DFT results

HSE06@PBE run on RbLaS2 [R-3m], +1.2% biaxial strain in the (10-10) plane finished: calculated band gap Eg = 3.51 eV [lab value: RbLaS2 (R-3m): band gap 3.84 eV (doped, band edge in photoluminescence excitation)]
DFT-PBE run on NiAuAl [I-4m2] finished: average volume per atom = 17.1 Å3/atom
PBE+D3(BJ) run on MgSnO2 [P4mm] finished: calculated minimum direct energy gap = 1.928 eV
PBE+U run on VBiO2F2 [C2/c] finished: total magnetic moment per atom = 0.00 μB/atom
PET-OMAD-S (machine-learned potential) run on willemite-II silicon nitride [I-43d] finished: bulk modulus B0 = 250 GPa [lab value: Si3N4 (phase not stated): bulk modulus 235 GPa (ceramic)]
HSE06@PBE run on Hf2Zr3S7Se3 [P3m1], +3% biaxial strain in the (0001) plane finished: calculated band gap Eg = 1.68 eV
DFT-PBEsol run on NaMoO3 [R-3c], +1% biaxial strain in the (0001) plane, other dimensions held finished: average DOS within approximately ±0.2 eV of the Fermi level = 0.215 states/eV per atom
DFT-HSE06 run on BiSbSe2Te [R3m] (remark: doubtful: the step to a band edge, which was taken from another method's bands, may not hold here) finished: calculated band gap Eg = 0.15 eV [lab value: BiSbSe2Te (phase not stated): band gap 0.3 eV (single crystal, approximate, bulk gap of topological insulator)]
PBE+U run on GdMn4Fe2Sn6 [Cmm2] finished: unit-cell parameter a = 5.458 Å, b lattice parameter = 9.501 Å, unit cell dimension c = 9.007 Å
DFT-PBEsol run on alpha-NaFeO2-type SrHfN2 finished: single-crystal elastic constant C33 = 365.1 GPa, single-crystal elastic constant C44 = 113.1 GPa, VRH Poisson's ratio = 0.207, longitudinal wave velocity of the polycrystalline aggregate = 6.192 km/s, polycrystalline shear wave velocity = 3.762 km/s, Debye temperature (elastic) = 513.9 K
HSE06+D3(BJ) run on CdZnSeTe [R3m] finished: calculated minimum direct energy gap = 0.756 eV
WC run on NbW [Cmmm], on the lattice of VW finished: average DOS within approximately ±0.2 eV of the Fermi level = 0.491 states/eV per atom, Fermi velocity averaged over the Fermi surface = 9.326 10⁵ m/s
DFT-r2SCAN run on CuInSiO4 [I212121], at 3 GPa finished: calculated band gap Eg = 0.00 eV
PET-OMat-S (machine-learned potential) run on HfTi2TaN4 [P2/m] finished: average volume per atom = 10.5 Å3/atom
PBE+D3(BJ) run on SnPtS4 [P2/m] finished: hole eff. mass (directional harmonic avg.) = 0.499 m_e
MACE-MPA-0 (machine-learned potential) run on HfSTe, sheet, -0.5% biaxial strain in its plane (remark: without LO-TO splitting) finished: highest-frequency Γ mode without LO–TO splitting = 268 cm⁻¹
MACE-MPA-0 (machine-learned potential) run on La2GaAlO6 [P4/mmm] finished: enthalpy of formation = -3.12 eV atom⁻¹
rev-vdW-DF2 run on As4SeO [Pc], at 4 GPa finished: average volume per atom = 18.7 Å3/atom
DFT-PBE run on zirconium orthosilicate [Cmmm] (remark: without LO-TO splitting) finished: highest-frequency Γ mode without LO–TO splitting = 813 cm⁻¹ [lab value: ZrSiO4 (zircon, tetragonal, I41/amd): highest zone-centre phonon 1008 cm⁻¹ (Raman spectroscopy)]
WC run on InGaAsBi [Pmm2] (remark: doubtful: differences from other cells or methods may come from unequal k-meshes, smearings or other settings) finished: lowest optical-branch frequency at the BZ center (negative for an imaginary mode) = 28.35 cm⁻¹
DFT-PBEsol run on BST50 [P4/mmm], -3% uniaxial strain along [001] finished: electron effective mass = 0.55 m_e
DFT (LDA) run on GeSi3O8 [C2/m], +2.25% biaxial strain in the (010) plane finished: hole eff. mass (directional harmonic avg.) = 1.299 m_e, E(ε) − E(0) = 11.81 meV atom⁻¹, mean in-plane normal stress in the tension-positive convention = 10.32 GPa
DFT-PBE run on ZnS [P63/mmc] finished: ΔE relative to P63mc = 239.7 meV atom⁻¹
PBE+D3(BJ) run on wurtzite gallium(III) phosphide finished: calculated band gap Eg = 1.39 eV [lab value: GaP (P63mc): band gap 2.19 eV (nanostructure, film, 10 K, photoluminescence excitation)]